Computed values

| Formula | Symmetry | measured | Theory | Volume [Å³ per atom] |
|---|---|---|---|---|
| tetragonal Cu<sub>6</sub>Ni<sub>2</sub>Tb<sub>3</sub>CsSi<sub>6</sub>As<sub>2</sub> | P-4m2, tetragonal | - | DFT-r2SCAN | 17.4 |
| orthorhombic Mg<sub>3</sub>TeO<sub>6</sub> | Pna2<sub>1</sub>, orthorhombic | - | DFT-r2SCAN | 11.1 |
| tetragonal scheelite VBiO<sub>4</sub> | - | VBiO4 (Pbcn): volume 13.51 Å³/atom (diffraction) | DFT-HSE06 | 12.7 |
| Zr7MnPt8Sn8 | F-43m | - | DFT-r2SCAN | 21.5 |